With DSH, we obtain for V_O^0 (site 4 of 4) in UPb2TeO8 in P21/c, monoclinic (24-atom simulation cell) a calculated width of the largest electronic gap close to EF of 4.322 eV and a calculated E_LUMO − E_HOMO of 4.322 eV. Calculations on Bi_Ni in CdI2-type NiO2 (1/9 substitution) with HSE06+D3(BJ) yield a calculated width of the largest electronic gap close to EF of 1.792 eV and a calculated E_LUMO − E_HOMO of 0.000 eV. Calculations on V_Ba^0 in K2BaThS4 in P2/m, monoclinic (32-atom simulation cell) with DFT (r2SCAN) yield a calculated width of the largest electronic gap close to EF of 2.678 eV and a calculated E_LUMO − E_HOMO of 0.000 eV. Experiment gives undoped LiTaO3 (R3c) a band gap of 4.8 eV (powder, UV-vis diffuse reflectance). Calculations on Ge_O in ferroelectric LiTaO3 (1/24 substitution) with hybrid DFT (HSE06) yield a calculated width of the largest electronic gap close to EF of 3.127 eV and a calculated E_LUMO − E_HOMO of 1.363 eV.